First-principles data

Within DFT (PBEsol), Y2Ni5Si2 in P4/mmm is found to have a cell volume per atom of 14.3 Å³ per atom.
Within DFT (PBEsol), ZrSiC2 in P3m1 is found to have a cell volume per atom of 13.2 Å³ per atom.
Cr2GaC MAX phase in P63/mmc was studied in r2SCAN meta-GGA, where its cell volume per atom equals 10.9 Å³ per atom.
Within r2SCAN meta-GGA, ScNiGa in P-62m (-3% uniaxial strain along [1-100]) is found to have a cell volume per atom of 15.3 Å³ per atom.
Within DFT (PBEsol), Ge3Si4C3 in Cm (at 12 GPa) is found to have a cell volume per atom of 12.8 Å³ per atom.
ScGeNO2 in Imma was studied in DFT (PBEsol), where its cell volume per atom equals 10.0 Å³ per atom.
Ga3BP4 in I-42m (at 3 GPa) was studied in MACE-MPA-0 (machine-learned potential), where its cell volume per atom equals 17.6 Å³ per atom.
Fe4Ag3Pt2 in Imm2 was studied in PET-OMat-S (machine-learned potential), where its cell volume per atom equals 14.8 Å³ per atom.
chalcopyrite CdGeAs2 in I-42d (at 2 GPa) was studied in HSE06 hybrid DFT, where its cell volume per atom equals 24.6 Å³ per atom.
Ta3W5 in R32 was studied in TM, where its cell volume per atom equals 16.8 Å³ per atom.
IrO3 in R-3c was studied in MACE-MPA-0 (machine-learned potential), where its cell volume per atom equals 11.4 Å³ per atom.
Experimentally, unstrained YC2 (I4/mmm) has a volume of 13.95 Å³/atom (diffraction). Within PBEsol+SOC, CaC2-type YC2 (-1% uniaxial strain along [110]) is found to have a cell volume per atom of 13.4 Å³ per atom.
Experiment gives VFe (Pm-3m) a volume of 12.32 Å³/atom (diffraction). VFe in P4/mmm was studied in PET-OMat-S (machine-learned potential), where its cell volume per atom equals 11.9 Å³ per atom.
In experiments on C7H9N (Fdd2), the volume is 9.48 Å³/atom (120 K, diffraction). Within PET-OMAD-S+D3(BJ) (machine-learned potential), C7H9N in Fdd2 is found to have a cell volume per atom of 8.7 Å³ per atom.
Mo3InO9 in P6mm (+2.4% uniaxial strain along [0001]) was studied in PET-OMat-S (machine-learned potential), where its cell volume per atom equals 15.1 Å³ per atom.
Within PET-OMat-S (machine-learned potential), V3Cr3Ge2 in R32 is found to have a cell volume per atom of 12.7 Å³ per atom.
When C23H25NO4 (P-1) at ambient pressure is measured, the volume is 9.66 Å³/atom (173 K, diffraction). Within rVV10, C23H25NO4 in P-1 (at 1 GPa) (remark: doubtful: the cell isn't fully relaxed) is found to have a cell volume per atom of 8.6 Å³ per atom.
Experiment gives unstrained Li6UO6 (R-3m) a volume of 11.35 Å³/atom (diffraction). Within MACE-MPA-0 (machine-learned potential), Li6UO6 in R-3m (+3% uniaxial strain along [1-100]) is found to have a cell volume per atom of 12.1 Å³ per atom.
Within PET-OMat-S (machine-learned potential), Hg5SeTe4 in I-4m2 is found to have a cell volume per atom of 35.7 Å³ per atom.
Within r2SCAN meta-GGA, Mn2Ni5Si in Pbam is found to have a cell volume per atom of 11.3 Å³ per atom.
Ta4VW in C2/m was studied in r2SCAN meta-GGA, where its cell volume per atom equals 17.0 Å³ per atom.
Within DFT (PBEsol), Y4HfRh5 in P4/mmm is found to have a cell volume per atom of 18.8 Å³ per atom.
IrTe6Br3 in R-3c (-0.75% uniaxial strain along [0001]) was studied in rev-vdW-DF2, where its cell volume per atom equals 31.0 Å³ per atom.
Na2LiFeH6 in Fm-3m was studied in PET-OMat-S (machine-learned potential), where its cell volume per atom equals 9.2 Å³ per atom.